Simulation summary

PBEsol run on trigonal GaB2P3 (P3m1, #156), silicon atom occupying a phosphorus lattice site (Si_P) (next to 1 B), 1 in 12 finished: lattice constant a = 3.357 Å, lattice constant c = 8.639 Å, mean distance from the doped site to its nearest neighbour = 1.988 Å, change in volume per atom = -0.600 %
PBE run on orthorhombic LiP5 (Pna21, #33) finished: lattice constant a = 10.52 Å, lattice constant b = 6.701 Å, lattice constant c = 6.624 Å; vs lab value: a = 10.439, b = 6.584, c = 6.545 Å (diffraction, on the paper's own axes)
PBE run on trigonal In2AlAs3 (P3m1, #156) finished: lattice constant a = 4.259 Å, lattice constant c = 10.44 Å, density = 4.873 g/cm³, mean distance to the nearest neighbour = 2.571 Å, shortest distance between two atoms = 2.475 Å
PBE run on SiAl2 (I4/mmm), Zn substituting for Al, 1 in 18 finished: lattice constant a = 2.901 Å, lattice constant c = 11.29 Å, mean distance from the doped site to its 12 nearest neighbours = 2.842 Å, change in volume per atom = 1.337 %
r²SCAN run on Rb2CO3 (P63/mcm) finished: lattice constant a = 5.755 Å, lattice constant c = 7.200 Å, density = 3.714 g/cm³, mean distance to the nearest neighbour = 1.838 Å, shortest distance between two atoms = 1.300 Å; vs lab value: Rb2CO3 (P21/c): density 3.545 g/cm³
LDA run on TiTaAl4 (P2/m) finished: lattice constant a = 6.345 Å, lattice constant b = 3.930 Å, lattice constant c = 7.749 Å, density = 6.075 g/cm³, mean distance to the nearest neighbour = 2.685 Å, β of the conventional cell = 107.7 °
PBE run on tetragonal PbCaRu2O6 (I-42m, #121) finished: lattice constant a = 5.506 Å, lattice constant c = 8.028 Å, density = 7.442 g/cm³, mean distance to the nearest neighbour = 2.102 Å, mean distance from Ru to its 6 nearest neighbours = 2.006 Å
PBEsol run on orthorhombic SiO2 (Pna21, #33) finished: lattice constant a = 5.104 Å, lattice constant b = 7.069 Å, lattice constant c = 5.059 Å, density = 2.186 g/cm³, mean distance to the nearest neighbour = 1.620 Å, shortest distance between two atoms = 1.619 Å; vs lab value: SiO2 (hexagonal): density 2650 kg/m³ (298 K)
PBEsol run on Ge3Si (R3m) finished: lattice constant a = 3.974 Å, lattice constant c = 19.46 Å
PBE run on monoclinic Ca2ZnGe3H2 (Pm, #6), strontium atom occupying a calcium lattice site (Sr_Ca) (site 1 of 2), 1 in 8 finished: lattice constant a = 4.809 Å, lattice constant b = 4.172 Å, lattice constant c = 7.219 Å, mean distance from the doped site to its 3 nearest neighbours = 2.538 Å, change in volume per atom = 1.302 %
PBEsol run on Ir3Co7 (P3m1), Ni substituting for Co (site 6 of 7), 14.3% Ni finished: lattice constant a = 2.601 Å, lattice constant c = 20.16 Å, mean distance from the doped site to its 12 nearest neighbours = 2.560 Å, change in volume per atom = 0.123 %
PBE+D3(BJ) run on Ga2TeSe (P3m1), Sb substituting for Se (site 3 of 4), 1 in 12 finished: lattice constant a = 3.954 Å, lattice constant c = 32.24 Å, mean distance from the doped site to its 3 nearest neighbours = 2.625 Å, change in volume per atom = 0.061 %
PBE run on vysotskite (PdS) (P42/m), P substituting for S, 1 in 16 finished: lattice constant a = 6.501 Å, lattice constant c = 6.722 Å, mean distance from the doped site to its 4 nearest neighbours = 2.323 Å, change in volume per atom = 0.029 %
PBE+D3(BJ) run on Hf4ZrTi3S16 (P-3m1) finished: lattice constant a = 7.059 Å, lattice constant c = 11.34 Å
PBE run on CdZn4S4Te (R3m) finished: lattice constant a = 3.983 Å, lattice constant c = 50.06 Å
PBE run on triclinic Sc2YInAl2N6 (P1, #1), carbon atom occupying a nitrogen lattice site (C_N) (site 2 of 6), 16.7% C finished: lattice constant a = 4.946 Å, lattice constant b = 6.174 Å, lattice constant c = 6.256 Å, mean distance from the doped site to its 4 nearest neighbours = 2.185 Å, change in volume per atom = 0.490 %